Calculated properties

* TiCoGe in #194, fixed MnCoGe cell: HSE06 hybrid DFT calculated band gap E$_{g}$ 0.00 eV
* AgPbBr3 in Pm: GGA-PBEsol calculated band gap E$_{g}$ 2.13 eV
* tetragonal AgInSe$_{2}$, -4.5% uniaxial deformation along [110], cell otherwise fixed: r2SCAN+D4 calculated band gap E$_{g}$ 0.48 eV; vs experiment: unstrained AgInSe2 (I-42d): band gap = 1.18 eV
* S₃SeVW in No. 156, +0.5% isotropic strain within the (0001) plane: rVV10 calculated band gap E$_{g}$ 0.00 eV
* Na$_{2}$Ga$_{2}$SeTe$_{3}$ in #5: DFT-LDA calculated band gap E$_{g}$ 1.53 eV
* ZrTi$_{3}$Te$_{8}$ in #166, -1.5% uniaxial deformation along [1$\bar{1}$00], cell otherwise fixed: HSE06+D3(BJ) calculated band gap E$_{g}$ 0.00 eV
* La$_{4}$C$_{3}$ in #220: HSE06 hybrid DFT calculated band gap E$_{g}$ 0.75 eV
* Mg$_{3}$BeN$_{2}$O in #123: evGW0@r2SCAN calculated band gap E$_{g}$ 3.15 eV
* Ag$_{2}$VPO$_{6}$ in #12, ε$_{biax}$ = +1% in the (010) plane: GGA-PBEsol calculated band gap E$_{g}$ 1.46 eV
* AgFe$_{2}$IO$_{6}$ in #146: PBEsol+DMFT calculated band gap E$_{g}$ 3.41 eV
* BaSrCrTaO6 in F-43m, at 8 GPa: r2SCAN meta-GGA (remark: not the ground state) calculated band gap E$_{g}$ 1.86 eV
* ZrCo$_{2}$P$_{2}$ in #164: PBEsol+DMFT calculated band gap E$_{g}$ 0.00 eV
* Ti$_{5}$Nb in #189: HSEsol+SOC calculated band gap E$_{g}$ 0.00 eV
* CaO$_{2}$ in #15, ε$_{biax}$ = -3% in the (001) plane: GW (G0W0@r2SCAN) calculated band gap E$_{g}$ 6.24 eV
* Zn2SnSe4 in I-4: RS-DDH calculated band gap E$_{g}$ 1.75 eV
* CaFe2O4-type SrY$_{2}$O$_{4}$: HSE12s calculated band gap E$_{g}$ 5.61 eV; vs experiment: band gap = 6.1 eV (vacuum-ultraviolet reflectance)